DFT results

We ran PBEsol on AuTaNbSb3 (I212121) and found that its cell volume per atom is 20.4 Å^3/atom.
We ran MACE-MPA-0+D3(BJ) (machine-learned potential) on CuGe2O5 (P-1, No. 2) and found that its cell volume per atom is 10.6 Å^3/atom.
We ran r2SCAN on intermetallic RhAu8 (I4/mmm, No. 139) (+3% [001] uniaxial strain) and found that its cell volume per atom is 17.2 Å^3/atom.
We ran HSE06 on hafnium nickel sulfide (HfNi4S4) (I-42m, No. 121) and found that its cell volume per atom is 16.4 Å^3/atom.
When Y3ScO6 (R-3) (+2.25% biaxial strain in the (10-10) plane) is calculated with HSE06, the cell volume per atom is 14.4 Å^3/atom.
We ran PET-OMat-S (machine-learned potential) on strontium chromium sulfide (SrCrS2) (P4/nmm, No. 129) and found that its cell volume per atom is 22.9 Å^3/atom.
We ran r2SCAN on scandium lead tantalum oxide (ScPb2TaO6) (I4/m, No. 87) and found that its cell volume per atom is 13.4 Å^3/atom.
When Al5N3PAs (R3m) (at 15 GPa) is calculated with r2SCAN, the cell volume per atom is 12.4 Å^3/atom.
When titanium nickel silicide (TiNi2Si6) (Immm, No. 71) is calculated with r2SCAN, the cell volume per atom is 14.0 Å^3/atom.
When W3InO9 (P6mm) is calculated with r2SCAN, the cell volume per atom is 14.0 Å^3/atom.
We ran r2SCAN+rVV10 on MoSe2 (molybdenum(IV) selenide) (P-6m2, No. 187) (pressure: 4 GPa) and found that its cell volume per atom is 19.8 Å^3/atom.
When intermetallic LaZnGa3 (I-4m2, No. 119) is calculated with PET-MAD-S 1.6 (machine-learned potential), the cell volume per atom is 19.6 Å^3/atom.
When scandium titanium bismuth antimonide (Sc2Ti2BiSb) (Cmmm, No. 65) is calculated with SG4, the cell volume per atom is 20.9 Å^3/atom.
When intermetallic Y3Ru2In (P4/mmm, No. 123) is calculated with TM, the cell volume per atom is 21.5 Å^3/atom.
When silver gold oxide (AgAuO2) (Cmcm, No. 63) is calculated with MACE-MPA-0 (machine-learned potential), the cell volume per atom is 15.9 Å^3/atom.
When ordered ZrTe0.5Se0.5 (P-6m2, No. 187) is calculated with AM05, the cell volume per atom is 21.1 Å^3/atom.
As measured, CF4 (C2/c) at ambient pressure has a volume of 13.28 Å³/atom (diffraction). We ran r2SCAN+D3(BJ) on α-tetrafluoromethane (C2/c, No. 15) (pressure: 3 GPa) and found that its cell volume per atom is 10.4 Å^3/atom.
We ran rVV10 on XeF3 (P21/c, No. 14) and found that its cell volume per atom is 18.2 Å^3/atom.
When vanadium cadmium carbide (V5CdC2) (Immm, No. 71) is calculated with HSE06, the cell volume per atom is 11.7 Å^3/atom.
Experimentally, C28H16N2 (C2/c) has a volume of 10.38 Å³/atom (190 K, diffraction). We ran rVV10 on C28H16N2 (C2/c, No. 15) and found that its cell volume per atom is 10.0 Å^3/atom.
When indium aluminum gallium selenide (In2AlGaSe6) (R3m, No. 160) is calculated with PET-MAD-S 1.6+D3(BJ) (machine-learned potential), the cell volume per atom is 25.3 Å^3/atom.
We ran r2SCAN+rVV10 on tantalum selenide (Ta2Se5) (Pmmn, No. 59) and found that its cell volume per atom is 31.8 Å^3/atom.
When PdIn2Br4Cl2 (I4/mmm) is calculated with SevenNet-0 (machine-learned potential), the cell volume per atom is 29.6 Å^3/atom.
Experimentally, C14H18Br2N2Pd (P-1) has a volume of 10.39 Å³/atom (100 K, diffraction). When C14H18Br2N2Pd (P-1) is calculated with r2SCAN+D3(BJ), the cell volume per atom is 10.0 Å^3/atom.
We ran r2SCAN on intermetallic Cu3Ni (P63/mmc, No. 194) and found that its cell volume per atom is 11.2 Å^3/atom.
When Ce2Se2BrCl (P-4m2, No. 115) is calculated with PET-OMat-S (machine-learned potential), the cell volume per atom is 26.1 Å^3/atom.
Experimentally, HgS (F-43m) has a volume of 25.05 Å³/atom (diffraction). We ran HSE06+D3(BJ) on β-mercuric sulfide and found that its cell volume per atom is 25.0 Å^3/atom.
We ran r2SCAN on Li2GeSe3 (Cc) and found that its cell volume per atom is 23.7 Å^3/atom.
When ZrNbCAs (P-3m1, No. 164) is calculated with PBEsol, the cell volume per atom is 14.9 Å^3/atom.
We ran BEEF-vdW on intermetallic Au5Cu4Bi (P3m1, No. 156) and found that its cell volume per atom is 18.5 Å^3/atom.
We ran r2SCAN on La6As2SbBi3 (C2/m, No. 12) (ε_biax = -1% in the (010) plane) and found that its cell volume per atom is 33.7 Å^3/atom.
We ran PBEsol on GaSb (gallium(III) antimonide) (P2/m, No. 10) and found that its cell volume per atom is 22.9 Å^3/atom.